Benchmark for Gd3FeGaS7 (P63)

Volume
- calculated, PBE+U: 20.7 Å³/atom
- calculated, r²SCAN: 20.94 Å³/atom
- measured: 20.78 Å³/atom (293 K, diffraction)

Lattice constant a
- calculated, PBE+U: 9.59 Å
- measured: 9.693 Å (293 K, X-ray diffraction)
- measured: 9.652 Å (powder XRD)

Lattice constant c
- calculated, PBE+U: 6.238 Å
- measured: 6.128 Å (293 K, diffraction)